First-principles data

V5WN3 [P3m1, trigonal]; GGA-PBEsol; atomic volume 11 Å³ per atom
chalcostibite CuSbS2; r2SCAN+D3(BJ); atomic volume 20 Å³ per atom; vs observed: volume = 20.70 Å³/atom (diffraction)
MgHfPtZn [F-43m]; DFT-LDA; atomic volume 16 Å³ per atom
Cl3F [Cmc2_1, orthorhombic], at a pressure of 2 GPa; PBEsol+D3; atomic volume 19 Å³ per atom
Ni2CuAl3 [Cmmm]; GGA-PBEsol; atomic volume 12 Å³ per atom
Al3Ga2N3P2 [R3m, rhombohedral]; r²SCAN; atomic volume 14 Å³ per atom
B2Al2N3As [Pmm2, orthorhombic]; SevenNet-l3i5 (machine-learned potential) (remark: doubtful: it relaxed to a cell whose proportions differ from the given one's by over 8%); atomic volume 10 Å³ per atom
Ag4AuSn [C2]; BEEF-vdW; atomic volume 20 Å³ per atom